Calculated properties

Crystal & Symmetry & System & experiment & Theory & Result \\
\hline
Ni$_2$GeSi & Pmn2$_1$, No. 31 & +2% uniaxial strain along [010] & - & MS2 & density of states N(E) averaged over approximately E$_F$ ± 0.2 eV 0.293 states/eV per atom \\
Nb$_2$CS MAX phase & - & - & - & DFT-PBEsol & density of states N(E) averaged over approximately E$_F$ ± 0.2 eV 0.413 states/eV per atom \\
D023 ZrAl$_3$ & I4/mmm, No. 139 & at 4 GPa & ZrAl3 (I4/mmm) at ambient pressure: melting point 1853 K & DFT-r2SCAN & density of states N(E) averaged over approximately E$_F$ ± 0.2 eV 0.246 states/eV per atom; melting point 2121 K \\
HfTi$_3$Si$_4$ & Pm, No. 6 & - & - & DFT-PBEsol & density of states N(E) averaged over approximately E$_F$ ± 0.2 eV 0.289 states/eV per atom \\